compound	space group	experimental value	functional	result
Ca2TaPt4Ge3	P-4m2	-	DFT (r2SCAN)	unscreened Drude plasma frequency ħω_p 2.54 eV; minimum principal-axis bare plasma energy ħω_p,min 2.31 eV; energy of the lowest plasmon mode 15.39 eV; solar absorptance of an opaque sample 50 %; visible transmittance T_vis at a film thickness of 10 nm 27 %; bandwidth of hyperbolic dispersion 0.00 eV
Na5GaGe2	P21/m	-	DFT (r2SCAN)	elastic constant C44 6.3 GPa; elastic constant C55 16.5 GPa; elastic constant C66 9.7 GPa; elastic constant C15 2.1 GPa; elastic constant C25 -2.6 GPa; elastic constant C35 8.7 GPa
Na2ZnPH	P21/m	-	r²SCAN + spin-orbit coupling	SOC-induced valence-band spin splitting 0.00 meV; α (VB spin splitting) 0.00 eV Å; spin-splitting energy ΔE (CB) 0.00 meV; conduction band spin splitting parameter αc 0.00 eV Å
Ba2AuZn	R3m	-	r²SCAN+rVV10	density of states at the Fermi level 0.96 per eV per atom
scandium sesquiselenide	R-3c	Sc2Se3 (Fddd): band gap = 2.13 eV	hybrid DFT (HSE06)	theoretical band-gap energy 2.01 eV
Gd3AlCrS7	P1	-	DFT (r2SCAN)	mean net atomic charge of Gd from Bader analysis 1.96 e; mean net atomic charge of Al from Bader analysis 2.36 e; mean net atomic charge of Cr from Bader analysis 1.19 e; mean net atomic charge of S from Bader analysis -1.34 e
Hf2Pt9In	P4/mmm	-	DFT (r2SCAN)	G 94.3 GPa; Young's modulus (Y) 250 GPa; transverse contraction ratio 0.32; theoretical density 19.1 g/cc; bulk modulus −V(∂P/∂V) 236 GPa; elastic anisotropy (universal index) 0.37
Pd4Ag3Sb	I4/mmm	-	DFT (r2SCAN)	plasma frequency ωp 5.41 eV; RMS Fermi velocity 7.77 ×10⁵ m/s; interconnect figure of merit ρλ 13.5 ×10⁻¹⁶ Ω m²; smallest intraband plasma frequency 4.74 eV; largest principal plasma frequency 5.72 eV; resistivity × MFP along the best axis 11.9 ×10⁻¹⁶ Ω m²
La4V5Si4O22	P-1	-	r²SCAN+U	hole effective mass at 9° from the b axis 1.0 m0; hole eff. mass (10° from bc-plane normal) 3.7 m0
Tl3Cd2MnF9	P-3m1	-	r²SCAN+U	electron band mass 0.60 m0
K5NaCl6	C2/m	-	r²SCAN+rVV10	valence-band separation Ev1 − Ev2 0.00 eV
C12H12CdI2N6	P-1	volume = 12.37 Å³/atom (296 K, diffraction)	r²SCAN+rVV10	cell volume per atom 11.8 Å3/atom